{"formula": "Zr2SnMoSe8", "sg": "P2/m", "xc": "HSE", "calculated band gap [eV]": 0.00}
{"formula": "smithsonite (zinc carbonate)", "xc": "revPBE", "calculated band gap [eV]": 3.63}
{"formula": "La5Si3", "sg": "I4/mcm", "xc": "GGA-PBE", "calculated band gap [eV]": 0.00, "measured": "band gap = 0 eV (a metal, no gap)"}
{"formula": "α-cadmium sulfate", "case": "-3% uniaxial strain along [001]", "xc": "GLLB-SC", "calculated band gap [eV]": 5.68}
{"formula": "Ti2AgIn", "sg": "P4mm", "case": "+2% uniaxial strain along [100]", "xc": "GGA-PBE", "calculated band gap [eV]": 0.00}
{"formula": "SnSi5C6", "sg": "P3m1", "case": "-3% uniaxial strain along [11-20]", "xc": "DFT-LDA", "calculated band gap [eV]": 0.29}
{"formula": "LiSbHf2O6", "sg": "I-42m", "case": "at 4 GPa", "xc": "GGA-PBE", "calculated band gap [eV]": 1.78}
{"formula": "ZnCdHfGeO6", "sg": "R3", "case": "+0.75% biaxial strain in the (0001) plane", "xc": "HSE", "calculated band gap [eV]": 3.94}
{"formula": "zinc telluride", "xc": "GW (G₀W₀@LDA)", "calculated band gap [eV]": 1.74, "measured": "band gap = 2.2 eV (cubic, 298 K)"}
{"formula": "YGa2AlN4", "sg": "Pm", "case": "-0.8% biaxial strain in the (001) plane", "xc": "HSE06@PBE", "calculated band gap [eV]": 2.55}
{"formula": "La3Ti2N3O4", "sg": "Immm", "case": "on the lattice of La3Sn2N3O4", "xc": "mBJ", "calculated band gap [eV]": 1.46}
{"formula": "ScIn2GaO6", "sg": "P-6m2", "xc": "GW (G₀W₀@PBE)", "calculated band gap [eV]": 2.92}
{"formula": "α-cristobalite silica", "xc": "GGA-PBEsol", "calculated band gap [eV]": 5.61, "measured": "SiO2 (P3221): optical gap = 8.5 eV (the onset of absorption, not the exciton's peak, at 80 K, by optical absorption, on a single crystal)"}
{"formula": "wurtzite GaN", "sg": "P63mc", "case": "+3% biaxial strain in the (0001) plane, other dimensions held", "xc": "HSE06@PBE", "calculated band gap [eV]": 2.69, "measured": "unstrained GaN (P63mc): band gap = 3.36 eV (300 K, direct)"}
{"formula": "Ge4Se3Te", "sg": "Pm", "case": "-3% biaxial strain in the (001) plane, other dimensions held", "xc": "DFT-LDA", "remark": "doubtful: the gap is so narrow that the bands may be crossed or inverted", "calculated band gap [eV]": 0.07}
{"formula": "Pb2ZrSnSe6", "sg": "Cm", "case": "+0.75% shear strain between [100] and [010]", "xc": "PBE0@PBE", "calculated band gap [eV]": 2.04}